{"formula": "SnThLiP3", "sg": "P-3m1", "xc": "HSE06", "theoretical minimum vertical gap between the valence and conduction bands [eV]": 0.89, "theoretical energy gap including spin-orbit interaction [eV]": 0.83}
{"formula": "ZrSc5N4", "sg": "C2/m", "xc": "r²SCAN", "crystallographic density D_x [g/cm^3]": 4.37, "energy relative to competing phases [meV atom⁻¹]": 58, "cohesive energy [eV atom⁻¹]": 6.20, "DOS at E_F [per eV per atom]": 0.31}
{"formula": "Rh2CaO4(130) surface", "sg": "Cmcm", "xc": "r²SCAN", "r2SCAN molecular adsorption energy of CH4 [eV]": -0.27}
{"formula": "thallium hexafluorosilicate (Tl2SiF6)", "sg": "P6_3mc", "xc": "r²SCAN", "shear modulus G [GPa]": 8, "E-modulus [GPa]": 22}
{"formula": "Ga8Gd24O47", "sg": "Pm", "xc": "r²SCAN", "remark": "the magnetic order is undecided", "magnetization M [μ_B/atom]": 0.5}
{"formula": "Os2Re2ZrY", "sg": "C2/m", "xc": "r²SCAN", "shear modulus G [GPa]": 75, "E-modulus [GPa]": 203}
{"formula": "EuCa3Se2S2", "sg": "I4/mmm", "case": "face: (0 0 1)", "xc": "r²SCAN+rVV10", "remark": "100% if the elements aren't told apart", "percentage area of the main crystallographic form in the equilibrium habit [%]": 66}
{"formula": "CsNb16Si4Te8Se8", "sg": "P4/m", "xc": "r²SCAN+rVV10", "E_form [eV atom⁻¹]": -0.9}
{"formula": "indium oxychloride (InOCl)", "sg": "Pmmn", "xc": "rev-vdW-DF2", "crystallographic density D_x [g/cm^3]": 4.64, "energy relative to competing phases [meV atom⁻¹]": -5, "experimental value": "density 4.64 g/cm³"}
{"formula": "CsRbSi2", "sg": "C2/c", "xc": "QSGW with the vertex", "E_g (QSGW with vertex corrections) [eV]": 2.45, "vertex-corrected QSGW direct band gap [eV]": 2.59}
{"formula": "Ag2ThAs2", "sg": "P-3m1", "xc": "r²SCAN", "E_form [eV atom⁻¹]": -0.7}
{"formula": "PdBa(20-21) surface", "sg": "P6_3/mmc", "xc": "GGA-PBEsol", "specific surface energy [J m-2]": 0.7}
{"formula": "Nb3Sb2Te5", "sg": "Pn-3m", "xc": "r²SCAN+rVV10", "crystallographic density D_x [g/cm^3]": 8.05, "energy relative to competing phases [meV atom⁻¹]": 10, "cohesive energy [eV atom⁻¹]": 4.33}
{"formula": "Os4ZnAl6Si", "sg": "P2", "xc": "r²SCAN", "shear modulus G [GPa]": 122, "E-modulus [GPa]": 308}
{"formula": "Mo5TaN9(012) surface", "sg": "Cm", "xc": "r²SCAN", "specific surface energy [J m-2]": 2.0}
{"formula": "DyCu4Al8", "sg": "I4/mmm", "case": "face: (0 0 1)", "xc": "r²SCAN, with faces that a learned potential relaxed and DFT didn't", "E_form of a 5 nm particle from MLFF-relaxed slabs not re-relaxed in DFT [eV atom⁻¹]": -0.185}
{"formula": "WC", "sg": "Fm-3m", "case": "no spin", "xc": "r²SCAN", "theoretical band gap [eV]": 0.0, "experimental value": "WC (cubic, Fm-3m): band gap 0 eV (a metal, no gap)"}
{"formula": "rock-salt CaTe", "sg": "Fm-3m", "xc": "r²SCAN", "volume [A^3/atom]": 32, "experimental value": "volume 31.93 Å³/atom (diffraction)"}
{"formula": "Ba6In2Al10O25", "sg": "C2", "xc": "r²SCAN", "crystallographic density D_x [g/cm^3]": 4.36, "energy relative to competing phases [meV atom⁻¹]": 68, "cohesive energy [eV atom⁻¹]": 5.88}
{"formula": "LaSiC6", "sg": "P6/mmm", "case": "orbitals: C La Si", "xc": "r²SCAN+D4", "ionisation energy of a free-standing layer [eV]": 3.34, "vacuum potential step across an isolated monolayer [eV]": 0.00, "theoretical ΔE_g (free-standing 1L − bulk) [eV]": 0.00, "isolated-layer net areal moment density m/A [μB per nm²]": 0, "exfoliation energy [meV Å⁻²]": 25.7}
{"formula": "Ca4GeSi3", "sg": "Pmm2", "xc": "r²SCAN", "shear modulus G [GPa]": 41, "E-modulus [GPa]": 98}
{"formula": "PbSnP2S6", "sg": "P21", "xc": "HSE06", "theoretical band gap [eV]": 2.6}
{"formula": "Sr3PdO4", "sg": "Pmmm", "xc": "r²SCAN", "E_form [eV atom⁻¹]": -2.4}
{"formula": "Cu3Ni", "sg": "Cmmm", "xc": "r²SCAN", "crystallographic density D_x [g/cm^3]": 9.24, "energy relative to competing phases [meV atom⁻¹]": 61, "cohesive energy [eV atom⁻¹]": 4.02, "DOS at E_F [per eV per atom]": 0.45}
{"formula": "KNa2SbO4", "sg": "P2/c", "xc": "GGA-PBEsol", "volume [A^3/atom]": 13}
{"formula": "BiY7N7", "sg": "P4/mmm", "xc": "r²SCAN", "theoretical band gap [eV]": 0.0}
{"formula": "Ga6Ba7C36", "sg": "P-62m", "xc": "r²SCAN+rVV10", "shear modulus G [GPa]": 64, "E-modulus [GPa]": 159}
{"formula": "Cu2InAlSe2S2", "sg": "P1", "xc": "TASK", "theoretical TASK band gap indirectness (E_dir − E_g) [eV]": 0.00}
{"formula": "Zn3SeS2(100) surface", "sg": "I-4m2", "xc": "r²SCAN", "specific surface energy [J m-2]": 0.5}
{"formula": "In4Tl2AuCs2", "sg": "I4/mmm", "xc": "GGA-PBEsol", "crystallographic density D_x [g/cm^3]": 7.52, "energy relative to competing phases [meV atom⁻¹]": 21, "DOS at E_F [per eV per atom]": 0.42}
{"formula": "Zr2Hf2CsN5", "sg": "R-3m", "xc": "r²SCAN+rVV10", "shear modulus G [GPa]": 98, "E-modulus [GPa]": 247}
{"formula": "Th2CsSb3", "sg": "P-3m1", "xc": "r²SCAN", "volume [A^3/atom]": 39}